With LDA, we obtain for triclinic C2INO (space group P-1, #2) an average volume per atom of 19 Å3/atom.
Calculations on tetragonal N5Sc3Y2 (space group I4/mmm, #139) with MGGAC (remark: doubtful) yield an electron effective mass m* of 0.25 m_e.
With r2SCAN, we obtain for cubic MoTaZn4 (space group F-43m, #216) a room-temperature resistivity of 32 micro-ohm cm.
Calculations on cubic yttrium oxyfluoride (space group F-43m, #216) with r2SCAN yield an average volume per atom of 13 Å3/atom. Experimentally, YOF (R-3m) has a volume of 13.10 Å³/atom (diffraction).
With PBEsol, we obtain for orthorhombic Ca2CoNiP4Pd2 (space group C222, #21) a lowest q = 0 optical phonon frequency ν_opt (minus sign if imaginary) of 103.1 1/cm.
Calculations on rhombohedral BrCa2Sb (space group R-3m, #166) with PET-OMAD-S (machine-learned potential) yield a lowest q = 0 optical phonon frequency ν_opt (minus sign if imaginary) of 53.16 1/cm.
Calculations on trigonal Al2AsIn2P3 (space group P3m1, #156) with r2SCAN yield a length of lattice vector a of 4.041 Å, a unit cell dimension c of 13.37 Å, a mass density of 3.966 g cm⁻³ and an avg. NN distance rNN of 2.447 Å.
With PET-OMAD-S (machine-learned potential), we obtain for orthorhombic AlMgZn (space group Cmcm, #63) a bulk modulus of 58 GPa.
With r2SCAN+D3(BJ), we obtain for YCuTe2 (space group P2/m) a ΔEf of -1.1 eV atom⁻¹.
With r2SCAN, we obtain for cubic HfRu4Si3 (space group Im-3m, #229) an average volume per atom of 13 Å3/atom.
Calculations on tetragonal AlMgNi2 (space group P4/mmm, #123) (using the MgPt2Al cell parameters) with PBEsol yield a basal-plane ρλ of 9.042 10⁻¹⁶ Ω m² and a ρλ product along [001] of 11.04 10⁻¹⁶ Ω m².
With r2SCAN, we obtain for tetragonal Ag2Rh5 (space group I4/mmm, #139) an average volume per atom of 15 Å3/atom.
Calculations on tetragonal Ba2F2Fe2OSe2 (space group I4/mmm, #139) with PBEsol yield a near-Fermi-level density of states (DOS, window half-width ≈ 0.2 eV) of 0.397 states/eV per atom, a spin polarization near EF of -55.32 % and a largest single-site spin moment (m_max) of 3.289 Bohr magnetons.
With PBEsol, we obtain for tetragonal HfS8Si2Ti (space group I-4m2, #119) (uniaxially strained by -2.25% along [100]) (remark: without LO-TO splitting) a top zone-centre optical mode of 606 1/cm.
With PBEsol, we obtain for rhombohedral Pb7S2SeTe4 (space group R3m, #160) an average volume per atom of 30 Å3/atom.
Calculations on rhombohedral Ge4SSe4Sn (space group R3m, #160) (uniaxially strained by +2.25% along [1-100]) with r2SCAN+rVV10 yield an energy relative to the unstrained structure of 2.047 meV per atom and a uniaxial normal stress (compression negative) of 1.121 GPa.
With PBEsol, we obtain for tetragonal Al3BN2P2 (space group P-4m2, #115) (ε_biax = +1.6% in the (001) plane) an average volume per atom of 13 Å3/atom.
With HSE06, we obtain for Cs4TlBr5 (space group I4) (+1% biaxial strain in the (001) plane, other dimensions held) a computed band gap Eg of 4.9 eV.
Calculations on orthorhombic AlGaSeTe2 (space group Cmc21, #36) with vdW-DF2 yield an enthalpy of mixing ΔH_mix from the Cmc21 end members GaAlSe3 and GaAlTe3 of 10.49 meV per atom.
Calculations on tetragonal RuSc2Zn2 (space group I4/mmm, #139) with r2SCAN yield a ΔEf of -0.5 eV atom⁻¹.
With PBEsol, we obtain for orthorhombic N3OZr4 (space group Cmmm, #65) (remark: without LO-TO splitting) a top zone-centre optical mode of 609 1/cm.
Calculations on orthorhombic CaCo4Ge4Yb (space group Cmmm, #65) with MACE-MPA-0 (machine-learned potential) yield a bulk modulus of 106 GPa.
Calculations on hexagonal Au2Nb (space group P6/mmm, #191) with r2SCAN (remark: doubtful) yield a room-temperature resistivity of 20 micro-ohm cm.
Calculations on HgBe3S3Se (space group R3m) (+2% uniaxial strain along [11-20], other dimensions held) with PET-MAD-S 1.6+D3(BJ) (machine-learned potential) yield an energy relative to the unstrained structure of 2.668 meV per atom and a uniaxial normal stress (compression negative) of 2.439 GPa.